First-principles data

r²SCAN predicts that the (100) face of In1 Li2 O4 Sc1 (I-4m2) (d_slab = 6.4 Å) has an EA of 2.3 eV.
r²SCAN gives the (11-20) face of ordered In0.25Ga0.75P (P3m1) (d_slab = 9.9 Å) an EA of 3.8 eV.
HSE06 predicts that the (101) face of Ba3 O6 Sc2 (I4/mmm) (d_slab = 12.1 Å) has an EA of 1.1 eV.
PBE gives a two-dimensional (2D) nanosheet of Pb1 S2 Sn1 (remark: doubtful) an EA of 2.7 eV.
rVV10 gives the (100) surface of SnSi3 (Pmn21) (6.0 Å film, hydrogen-capped) an EA of 3.5 eV.
PBE predicts that the (010) face of ordered Hf0.5Ti0.5O2 (P2/c) (d_slab = 11.2 Å) has an EA of 4.4 eV.
Experimentally, PbTe (cubic, Fm-3m) has an electron affinity of 4.6 eV (298 K). WC gives the (001) surface of rock-salt PbTe (Fm-3m) (9.7 Å film) an EA of 3.8 eV.
PBEsol predicts that the (11-20) face of C1 Cd1 Si1 Te1 (P3m1) (d_slab = 7.7 Å) has an EA of 4.3 eV.
r²SCAN predicts that the (100) face of C1 Ge1 Si2 (Pmn21) (d_slab = 6.7 Å) has an EA of 4.6 eV.
PBE gives the (100) surface of CsAuBr3 perovskite (I4/mmm) (7.9 Å film) an EA of 4.9 eV.
In experiments on AlN (P63mc), the electron affinity is 1.9 eV. PBE+D3(BJ) gives the (10-10) face of w-AlN (d_slab = 16.1 Å) an EA of 2.8 eV.
As measured, the (10-10) surface of GaN (P63mc) has an electron affinity of 4.06 eV ((10-10) face, scanning tunnelling spectroscopy in vacuum). LDA gives the (10-10) face of wurtzite GaN (d_slab = 8.3 Å) an EA of 4.2 eV.
PBE predicts that an arsenic-for-selenium substitution in a sheet of Ga1 Se1 (doped with 5.56% arsenic) has an EA of 5.4 eV.
AM05 gives the (10-10) face of wurtzite AlP (d_slab = 16.8 Å) an EA of 3.8 eV.
PBE predicts that a (0001) film of GeO2 (about 10 Å thick, with S for the outermost O) has an EA of 4.3 eV.
PBE gives the (100) face of O3 Si1 Zn1 (C2/m) (d_slab = 11.8 Å) an EA of 5.0 eV.
PBE+D3 predicts that a sheet of In2SeS (R3m) (4 layers) (remark: doubtful) has an EA of 5.2 eV.
PBEsol predicts that the (010) surface of Au2O3 (Fdd2) (12.8 Å film) has an EA of 6.3 eV.
LDA predicts that a two-dimensional (2D) nanosheet of β-ZrNCl (thickness of 2 layers) has an EA of 5.1 eV.
HSE06 predicts that the (10-10) face of In1 N3 Sc2 (P-3m1) (d_slab = 14.0 Å) has an EA of 3.2 eV.
Experimentally, CuInSe2 (I-42d) has an electron affinity of 4.58 eV. PBE+D3 gives the (110) surface of chalcopyrite CuInSe2 (I-42d) (8.3 Å film) an EA of 4.4 eV.
HSE06@PBE gives the (010) face of Al1 Ga2 In1 S6 (Cm) (d_slab = 3.7 Å) an EA of 3.9 eV.
In the lab, SnSe2 (P-3m1) shows an electron affinity of 5.18 eV (n-type). HSE06@PBE predicts that a two-dimensional (2D) nanosheet of 1T-SnSe2 (thickness 1 layer) has an EA of 5.0 eV.
PW91 gives the (010) face of Al1 Ga1 S3 (Cc) (d_slab = 6.4 Å) an EA of 3.7 eV.